crystal & space group & system & method & remark & mean atomic volume [A^3/atom] & experiment \\
\hline
AuSbSn$_{2}$ & R$\bar{3}$m & +3% (0001) biaxial strain & LAK & - & 28.9 & - \\
Zr2Sn & P63/mmc & - & optB88-vdW & - & 22.1 & - \\
AcO$_{6}$ScTe & P312 & under uniaxial strain of +2% in the [0001] direction & r2SCANh & - & 14.8 & - \\
Hf3Al2B4 & R32 & - & HISS & - & 12.3 & - \\
CV$_{2}$ & P$\bar{3}$m1 & under uniaxial strain of +1.2% in the [11$\bar{2}$0] direction & MS-B86bl & - & 10.8 & unstrained CV2 (Pbcn): volume = 10.99 Å³/atom (diffraction) \\
AgMg$_{4}$Rh & P4/mmm & - & PBEsol & - & 17.8 & - \\
NbPd$_{8}$Ti$_{3}$ & C2/m & - & r²SCAN & doubtful: this method may have relaxed the cell to another structure than the given one & 15.4 & - \\
AuBr$_{3}$IKRb & Pm & - & HSE06 & - & 39.1 & - \\
KLiO$_{4}$Se & F$\bar{4}$3m & - & MACE-MPA-0+D3(BJ) (machine-learned potential) & - & 18.8 & - \\
CsAg2YCl6 & R-3 & - & HSE06 & - & 34.4 & - \\
AsCaSiZn$_{2}$ & I4mm & - & PBEsol & - & 18.6 & - \\
BaLaAu2Sn2 & P-3m1 & +1.5% uniaxial strain along [0001] & PBEsol & - & 27.8 & - \\
Mo$_{3}$Nb & Fm$\bar{3}$m & - & PET-OMat-S (machine-learned potential) & - & 16.3 & - \\
SSnTe & I2$_{1}$2$_{1}$2$_{1}$ & under uniaxial strain of -3% in the [100] direction & r2SCAN+D3(BJ)+SOC & - & 33.2 & - \\
NbNi2Zn & P4/mmm & - & LDA & - & 12.2 & - \\
S$_{6}$Sn$_{2}$Ti & C2/m & - & r2SCAN+rVV10 & - & 22.1 & - \\